Al₃Co₄Ti in I4/mmm, No. 139 was studied in DFT (r2SCAN), where its volume equals 11.7 Å³ per atom.
Within hybrid DFT (HSE06), TiFeBiSrO₆ in R3, No. 146 (remark: not the ground state) is found to have a lattice constant a of 5.575 Å, a lattice constant c of 13.76 Å, a density of 6.675 g/cm³ and a mean distance to the nearest neighbour of 2.000 Å.
In4GaN4As in I-4m2 was studied in DFT (PBEsol), where its reflectance at 589 nm equals 23.39 %, its refractive index at 589 nm equals 2.822, its extinction coefficient at 589 nm equals 0.355, its refractive index at 193 nm equals 1.743 and its extinction coefficient at 193 nm equals 1.841.
Within DFT (r2SCAN), AlRh₂W in P4/mmm, No. 123 is found to have a density of states within about 0.2 eV of the Fermi level of 0.272 states/eV per atom and a mean Fermi velocity of 6.723 10⁵ m/s.
Al₂Sc₂YN₅ in R3m, No. 160 was studied in DFT (PBEsol) (remark: doubtful: the gap is so narrow that the bands may be crossed or inverted), where its theoretical band gap equals 0.10 eV.
Within r2SCAN+SOC, L12 GaFe₃ (-2.25% [111] uniaxial strain, lateral dimensions fixed) is found to have a net moment of 1.79 μB per atom.
Within DFT (LDA), RuKO₃ in P2₁/m, No. 11 is found to have a net moment of 0.03 μB per atom.
Within r2SCAN+rVV10, L12 Rh₃V is found to have a density of states within about 0.2 eV of the Fermi level of 0.548 states/eV per atom and a mean Fermi velocity of 5.130 10⁵ m/s.
Within TASK, Sn2TeSe6 in P-31m is found to have a hole mass (harmonic mean over directions) of 1.000 m_e.
BiInRbH in P3m1, No. 156 was studied in MS2, where its volume equals 30.9 Å³ per atom.
Within DFT (r2SCAN), Bi₂Sc₂Rb₂S in I4/mmm, No. 139 is found to have a lattice constant a of 4.989 Å, a lattice constant c of 18.79 Å, a density of 5.049 g/cm³ and a mean distance to the nearest neighbour of 2.940 Å.
Within DFT (LDA), PtRb₄As₂ in R3̄m, No. 166 (pressure: 6 GPa) is found to have a density of states within about 0.2 eV of the Fermi level of 0.824 states/eV per atom.
Within hybrid DFT (HSE06), BaLi₂GeO₄ in I4̄2m, No. 121 is found to have an energy of formation of -2.30 eV per atom.
PtZrSi in P6₃mc, No. 186 was studied in PET-OMat-S (machine-learned potential), where its lowest optical phonon at the zone centre (negative if imaginary) equals 89.46 cm⁻¹.
MgGeO₃ in P2₁/m, No. 11 (pressure: 4 GPa) was studied in HSE06+D3, where its longest distance from O to its first shell of neighbours equals 1.771 Å and its change in volume equals -6.599 %.
Within hybrid DFT (HSE06), 6H-ZnS (ε_[112̄0] = -1.5%, uniaxial) (remark: doubtful: the cell may not be fully relaxed) is found to have a volume of 19.8 Å³ per atom. As measured, unstrained ZnS (16-layer polytype, P63mc) has a volume of 19.78 Å³/atom (diffraction).